| Crystal | Symmetry | System | Theory | Calculated bandgap energy [eV] | lab value |
|---|---|---|---|---|---|
| zinc germanium dinitride (ZnGeN₂) | R3̄m, rhombohedral | -0.5% (0001) biaxial strain | vdW-DF-C09 | 0.8 | unstrained ZnGeN2 (Pna21): band gap 3.3 eV (approximate value) |
| wurtzite beryllia | P6₃mc, hexagonal | - | r2SCAN meta-GGA | 8.5 | band gap 10.6 eV (wurtzite) |
| zinc-blende ZnSe | - | - | rev-vdW-DF2 | 1.0 | band gap 2.7 eV (zincblende, 298 K) |
| antifluorite disodium oxide | - | - | PBE0@PBE | 4.2 | - |